Calculated properties

Task: estimate the G₀W₀@HSE06 with spin-orbit coupling result for Ga3HgAgSb4 (space group P-43m) (start: HSE06).
Answer: energy margin of the topological classification (G0W0) 0.74 eV, signed inversion gap at the G0W0 level (negative when bands are inverted) -1.27 eV and persistent inversion energy in the single-shot GW approximation -0.74 eV

Q: What does r2SCAN+U give for Sr3Mo2O7 (space group C2/c)?
A: The formation enthalpy is -2.72 eV/atom.

Task: estimate the r2SCAN+rVV10 result for NiS (nickel sulphide) (space group Fm-3m).
Answer: theoretical electronic band gap 0.00 eV
When NiS (hexagonal NiAs-type, low-temperature phase, P63/mmc) is measured, the band gap is 0.15 eV (single crystal, optical reflectivity).

Q: What does r2SCAN+rVV10 give for NbRhF8 (space group P-1)?
A: The mean atomic volume is 15.2 Å³ per atom.

Q: What does r2SCAN+U give for NiGe2O5 (space group P21/c)?
A: The maximum magnetic moment on an individual atom is 1.68 μB, the magnetization is 0.00 T and the energy change from FM to the most stable non-FM ordering is -1 meV per magnetic atom.

Task: estimate the r2SCAN+U+rVV10 result for Mn2FeO6 (space group P-31m).
Answer: formation enthalpy -1.54 eV/atom

Q: What does r2SCAN+U give for Cu2La2O5 (space group Pbam)?
A: The E(trial's own order) − E(lowest order found, collinear or not) is 0.0 meV per magnetic atom, the stabilisation energy of non-collinear magnetic order at fixed crystal structure is 0.0 meV per magnetic atom, the energy gain of noncollinear order over the lowest collinear state is 0.0 meV per magnetic atom, the energy lowering from the most stable planar or collinear to a non-coplanar spin structure is 0.0 meV per magnetic atom, the stabilisation of the most favourable collinear or non-collinear magnetic structure with respect to FM is 161 meV per magnetic atom and the magnetization allowing for noncollinear spins is 0.00 T.

Task: estimate the r2SCAN+rVV10 result for Pt(NO2)2(NO3)6 (space group P-3) (no spin).
Answer: formation enthalpy -0.25 eV/atom

Q: What does r2SCAN give for the In2CoLa6 (001) surface (space group I4/mmm) (NSP calculation)?
A: The work function φ is 2.81 eV.

Q: What does r2SCAN give for the GaAuSe2 (11-1) surface (space group C2)?
A: The surface energy is 0.23 J m⁻².

Q: What does r2SCAN give for CuYSm2O5 (space group P21/m) (remark: 4f moments left out)?
A: The magnetic moment is 0.00 μ_B/atom.

Q: What does r2SCAN give for the V4GaO10 (001) surface (space group C2/m) (remark: perhaps lowered by a distortion)?
A: The surface energy is 0.22 J m⁻².